DFT results

NaCrSi2O6 in C2/c, #15, structure from r2SCAN with a Hubbard U correction | RPA | bulk elastic modulus 135 GPa [expt.: bulk modulus 127.5 GPa (single crystal, single-crystal X-ray P-V data to 9.28 GPa)]
CeNiC2 in Amm2, #38 | GGA-PBE | bulk elastic modulus 140 GPa
uraninite (UO2) | r²SCAN+U, Reuss's bound at 300 K | bulk elastic modulus 193 GPa [expt.: bulk modulus 210 GPa (fluorite, isothermal, powder diffraction)]
calcite-type CdCO3 | RPBE | bulk elastic modulus 76 GPa [expt.: bulk modulus 97 GPa (calcite structure, powder, 300 K, high-pressure energy-dispersive XRD)]